Calculated properties

BaTi2HfO6 in R32; PW91; density of electronic states g(E) within roughly 0.2 eV on either side of the Fermi level: 0.348 states/eV per atom; spin polarization near the Fermi level: 65.26 %; maximum local spin moment: 0.734 Bohr magnetons
AuZn2 in Fm-3m, on the lattice of AuAl2; WC; density of electronic states g(E) within roughly 0.2 eV on either side of the Fermi level: 0.360 states/eV per atom; Fermi-surface average of vF: 11.38 10⁵ m/s
Pt2Si3C3Sn2 in P3m1; r2SCAN; density of electronic states g(E) within roughly 0.2 eV on either side of the Fermi level: 0.261 states/eV per atom
MnRuAs in P-62m, -1.5% biaxial strain in the (0001) plane; LAK; density of electronic states g(E) within roughly 0.2 eV on either side of the Fermi level: 0.238 states/eV per atom; spin polarization near the Fermi level: -36.32 %; maximum local spin moment: 3.985 Bohr magnetons; total energy per atom referenced to zero strain: 6.064 meV atom⁻¹; average in-plane stress (tensile positive): -4.385 GPa
MnCo3 in C2/m; PBE; density of electronic states g(E) within roughly 0.2 eV on either side of the Fermi level: 1.611 states/eV per atom; Fermi-surface average of vF: 1.919 10⁵ m/s; spin polarization near the Fermi level: 7.44 %; maximum local spin moment: 1.859 Bohr magnetons [lab value: Co0.75Mn0.25 (alloy, Fm-3m): ordered moment 0.6 μB (for Co, average moment)]
SrZn2As2 in P4/nmm; PBE; density of electronic states g(E) within roughly 0.2 eV on either side of the Fermi level: 0.255 states/eV per atom
AlTaCSi in R3m; revTPSS; density of electronic states g(E) within roughly 0.2 eV on either side of the Fermi level: 0.254 states/eV per atom; Fermi-surface average of vF: 6.533 10⁵ m/s
iridium ditelluride in P-3m1; LDA+SOC; density of electronic states g(E) within roughly 0.2 eV on either side of the Fermi level: 0.570 states/eV per atom; Fermi-surface average of vF: 5.217 10⁵ m/s
NiCu4 in R-3m, uniaxial strain ∥ [0001]: +2.4%; WC; density of electronic states g(E) within roughly 0.2 eV on either side of the Fermi level: 0.473 states/eV per atom
ZrTi2N2O in I4mm; PBE; density of electronic states g(E) within roughly 0.2 eV on either side of the Fermi level: 0.524 states/eV per atom
BaGe in Cmcm; AM05; density of electronic states g(E) within roughly 0.2 eV on either side of the Fermi level: 0.341 states/eV per atom
ZrTi3Si3Ge in Pm, +1.2% biaxial strain in the (001) plane; PBE; density of electronic states g(E) within roughly 0.2 eV on either side of the Fermi level: 0.383 states/eV per atom
AgAs3 in Pm-3m; r²SCAN+D3(BJ) (remark: doubtful: the k-mesh, or the interpolation on it, may be too coarse); density of electronic states g(E) within roughly 0.2 eV on either side of the Fermi level: 0.573 states/eV per atom; Fermi-surface average of vF: 7.100 10⁵ m/s
AuCu3-type YSn3; PBE; density of electronic states g(E) within roughly 0.2 eV on either side of the Fermi level: 0.564 states/eV per atom; Fermi-surface average of vF: 7.284 10⁵ m/s; shear modulus (VRH average): 16.21 GPa; polycrystalline Young's modulus (Hill): 44.42 GPa; c11: 67.37 GPa; c12: 51.93 GPa
Pb2SiGe3 in Cm; PBEsol; density of electronic states g(E) within roughly 0.2 eV on either side of the Fermi level: 0.107 states/eV per atom
TiW in Cmmm; WC; density of electronic states g(E) within roughly 0.2 eV on either side of the Fermi level: 1.403 states/eV per atom; Fermi-surface average of vF: 3.991 10⁵ m/s
tetragonal cesium superoxide, -1% equibiaxial strain in (001); r2SCAN; density of electronic states g(E) within roughly 0.2 eV on either side of the Fermi level: 2.285 states/eV per atom; Fermi-surface average of vF: 0.952 10⁵ m/s; total energy per atom referenced to zero strain: 0.896 meV atom⁻¹; average in-plane stress (tensile positive): -0.624 GPa
Al4C2Ge in R3m; PBE; density of electronic states g(E) within roughly 0.2 eV on either side of the Fermi level: 0.254 states/eV per atom
1T-platinum diselenide; LDA (VWN); density of electronic states g(E) within roughly 0.2 eV on either side of the Fermi level: 0.250 states/eV per atom
HfTa2C3 in I4/mmm; PBE; density of electronic states g(E) within roughly 0.2 eV on either side of the Fermi level: 0.292 states/eV per atom; shear modulus (VRH average): 212.0 GPa; polycrystalline Young's modulus (Hill): 513.6 GPa; c11: 557.8 GPa; c12: 205.6 GPa; c13: 120.9 GPa
WReS4, sheet; vdW-DF-cx; density of electronic states g(E) within roughly 0.2 eV on either side of the Fermi level: 0.482 states/eV per atom
FeNi3B2 in Fmm2, uniaxial strain ∥ [010]: +1%; AM05 (remark: not the ground state); density of electronic states g(E) within roughly 0.2 eV on either side of the Fermi level: 0.800 states/eV per atom; spin polarization near the Fermi level: -27.62 %; maximum local spin moment: 1.737 Bohr magnetons
Pb3Ge in C2/m, constrained to the Sn3Ge lattice; LDA; density of electronic states g(E) within roughly 0.2 eV on either side of the Fermi level: 0.479 states/eV per atom
NbReS2Se2 in P-6m2, +3% biaxial strain in the (0001) plane; optB88-vdW; density of electronic states g(E) within roughly 0.2 eV on either side of the Fermi level: 0.751 states/eV per atom; total energy per atom referenced to zero strain: 24.54 meV atom⁻¹; average in-plane stress (tensile positive): 6.135 GPa
GaVCGe in P3m1; PBEsol; density of electronic states g(E) within roughly 0.2 eV on either side of the Fermi level: 0.605 states/eV per atom; spin polarization near the Fermi level: 7.91 %; maximum local spin moment: 1.138 Bohr magnetons
chromium ditelluride, 2D sheet, uniaxial strain εxx = -0.8%, x ∥ shortest lattice vector; PBE; density of electronic states g(E) within roughly 0.2 eV on either side of the Fermi level: 0.578 states/eV per atom; spin polarization near the Fermi level: 67.02 %; maximum local spin moment: 2.686 Bohr magnetons
Mg2CdFeO4 in P4/mmm; revTPSS; density of electronic states g(E) within roughly 0.2 eV on either side of the Fermi level: 0.265 states/eV per atom; spin polarization near the Fermi level: -58.80 %; maximum local spin moment: 3.179 Bohr magnetons
Bi2RuAlO6 in P4/mmm; PBEsol; density of electronic states g(E) within roughly 0.2 eV on either side of the Fermi level: 0.360 states/eV per atom
MnFeP2 in Pmn21; PBEsol; density of electronic states g(E) within roughly 0.2 eV on either side of the Fermi level: 0.629 states/eV per atom; spin polarization near the Fermi level: -50.26 %; maximum local spin moment: 0.741 Bohr magnetons
ZrTlAlAs2 in P-4m2; PBE; density of electronic states g(E) within roughly 0.2 eV on either side of the Fermi level: 0.772 states/eV per atom
VNb2CN2 in P-6m2; PBEsol; density of electronic states g(E) within roughly 0.2 eV on either side of the Fermi level: 0.420 states/eV per atom; ħω_p (directional average): 3.734 eV; ħω_p,ab: 4.410 eV; orientationally averaged ρλ figure of merit: 14.52 10⁻¹⁶ Ω m²; basal-plane ρλ: 10.59 10⁻¹⁶ Ω m²; bulk resistivity × MFP, c direction: 56.28 10⁻¹⁶ Ω m²
AgGaSeTe, sheet; PBEsol; density of electronic states g(E) within roughly 0.2 eV on either side of the Fermi level: 0.923 states/eV per atom